DFT results

Compound & Space group & System & experiment & Method & Remark & Result \\
\hline
D023 titanium trialuminide (100) surface & - & 5.8 Å film & - & r2SCAN meta-GGA & - & WF 4.49 eV \\
TaMoW2CN3 & P3m1 & - & - & r2SCAN meta-GGA & - & calculated bandgap energy 0.00 eV \\
wurtzite magnesia (11-20) surface & P63mc & 6.6 Å film & MgO (Fm-3m): mean surface energy 1 J/m² (298 K, in vacuum or inert gas) & DFT (PBEsol) & - & surface energy 1.46 J m-2 \\
MnFeCo (100) surface & Fmm2 & 4.1 Å film & - & DFT (PBEsol) & doubtful & density of states within about 0.2 eV of the Fermi energy 1.387 states/eV per atom; spin polarization around the Fermi energy -35.54 %; highest spin moment of any atom 3.489 μ_B \\
GaH3 & Fd-3m & - & - & DFT (PBE) & - & polycrystalline shear modulus in the Voigt-Reuss-Hill approximation 28.70 GPa; VRH Young's modulus 66.47 GPa; c11 63.67 GPa; c12 16.76 GPa; c44 32.84 GPa \\
stannous oxide & Pmn21 & - & SnO (cubic or tetragonal): density 6.446 g/cm³ & PBE+D3(BJ) & - & unit cell dimension a 3.362 Å; b 5.740 Å; density 6.044 g/cm3; mean nearest-neighbor separation 2.158 Å; average spacing between neighboring layers 5.740 Å \\
Cu2Bi2Al2S3Cl8 & P63/m & - & - & vdW-DF-C09 & - & me* 0.50 m_e \\
zinc metastannate & C2/m & - & - & DFT (PBE) & - & atomic volume 14.2 Å³ per atom \\
NaSnN (11-20) surface & P63mc & 5.0 Å film & - & r²SCAN+D3(BJ) & - & calculated bandgap energy 0.63 eV \\
ZrWN2 & P-6m2 & - & - & DFT (PBEsol) & - & unit cell dimension a 3.640 Å; cell parameter along the c axis 4.381 Å \\
HfSnSe3S & - & 2D form & - & DFT (PBEsol) & - & WF 6.08 eV \\
MoSi4C5 & R3m & - & - & DFT (PBEsol) & - & density of states within about 0.4 eV of the Fermi energy 0.186 states/eV per atom \\
ScGaYAlN4 & Pm & - & - & r2SCAN meta-GGA & - & highest zone-center phonon frequency of the computed cell 763.2 cm^-1; energy of mixing ΔE_mix (reference states: ScGaAl2N4 and ScGaY2N4, both in space group Pm) 7.873 meV/atom \\
Zr2N2S & P63/mmc & - & Zr2N2S (P63/mmc): optical gap 2.9 eV (film, nanostructure, 99 nm, ellipsometry) & DFT-LDA & - & calculated width of the largest electronic gap close to EF 0.460 eV; calculated energy gap between occupied and unoccupied states 0.460 eV \\
scheelite-type zirconium orthosilicate & - & - & - & DFT (PBE) & - & calculated minimum vertical band gap 4.451 eV \\
ordered Zr0.25Ti0.75O2 & Pm & neutral vacant O site (site 6 of 8), 24-atom cell, from the pure elements & - & MACE-MPA-0 (machine-learned potential) & doubtful & E_form 5.93 eV \\
ordered Hg0.4Zn0.6S & R3m & - & - & Stillinger-Weber (force field) & without LO-TO splitting & highest phonon wavenumber at q = 0 (without LO–TO splitting) 455 cm^-1 \\
CoNiB (010) surface & Ima2 & 9.9 Å film & - & DFT-LDA & doubtful: it includes the strain energy of another functional's geometry & surface energy 3.71 J m-2 \\
ordered Cd0.2Zn0.8Se (100) surface & I-4m2 & 6.2 Å film & - & DFT (PBE) & - & EA 3.95 eV \\
Ti3VCN (100) surface & Imm2 & 6.1 Å film & - & PET-OMAD-S (machine-learned potential) & - & surface energy 2.19 J m-2 \\
In3GaSe3S & Cm & sheet, 2 layers & - & r²SCAN+D3(BJ) & - & hole conductivity effective mass (directional harmonic mean) 2.771 m_e \\
In3PAsSb & - & (100) film, about 9 Å thick ({100} on the underlying tetragonal axes), with Bi for the outermost As & - & revPBE & - & calculated minimum vertical band gap 0.293 eV \\
BiAsSe2Te & R3m & 2D form, 2 layers & - & PBE+D3(BJ) & doubtful & EA 4.93 eV \\
BN & F-43m & (110) surface, 7.7 Å film & BN (cubic, F-43m): electron affinity -0.3 eV & HSE06@PBE & - & EA 3.61 eV \\
Ta2VOs & Fm-3m & neutral vacant Os site, 32-atom cell, from the pure elements & - & PET-OMat-S (machine-learned potential) & - & E_form 4.25 eV \\
ordered Hf0.25Zr0.25Ti0.5O2 & Pmm2 & F-on-O substitution (site 4 of 8), 1 in 16 & - & SevenNet-l3i5 (machine-learned potential) & - & substitutional energy -0.16 eV \\
IrPd2NiGe2 & P-4m2 & (001) surface, 6.4 Å film & - & DFT (PBE) & - & WF 4.63 eV \\
PdWO4 & Cmmm & 2D form, 1 layer & - & DFT-LDA & doubtful & WF 6.84 eV \\
ordered Ga0.2Al0.8As & Cm & - & - & HSE06@PBE & - & calculated bandgap energy 2.08 eV \\
delta-Al3Ni2 & - & - & - & DFT (PBE) & - & density of states within about 0.4 eV of the Fermi energy 0.298 states/eV per atom \\
rhombohedral Bi & R-3m & (11-20) surface, 6.8 Å film & - & DFT-LDA & - & EA 4.36 eV \\
Li4AlTaO6 (010) surface & Amm2 & 5.2 Å film & - & vdW-DF-C09 & - & ionization energy 5.22 eV \\